First-principles data

PBEsol predicts that Sr2Sc2O5 (Pbam) (at 6 GPa) has an atomic volume of 13.4 Å3/atom. r2SCAN gives Sn6Ge7Pb3 (Pm) an atomic volume of 30.8 Å3/atom. Experimentally, C28H22O2S4 (P21/c) at ambient pressure has a volume of 10.96 Å³/atom (173 K, diffraction). rVV10 predicts that C$_{28}$H$_{22}$O$_2$S$_4$ (No. 14) (at 1.5 GPa) has an atomic volume of 9.7 Å3/atom. Experiment gives Sb2O3 (Fd-3m) a volume of 17.17 Å³/atom (diffraction). HSE06 predicts that diantimony trioxide (No. 186) has an atomic volume of 13.7 Å3/atom. HSE06 predicts that In2Al5P7 (R3m) has an atomic volume of 21.9 Å3/atom. PBEsol predicts that Eu$_2$Pd$_2$Al (No. 43) has an atomic volume of 21.9 Å3/atom. TPSS predicts that LaLuAl$_2$O$_6$ (No. 123) (at 6 GPa) has an atomic volume of 10.0 Å3/atom. r2SCAN predicts that SrCaFe$_2$O$_4$ (No. 139) has an atomic volume of 12.9 Å3/atom.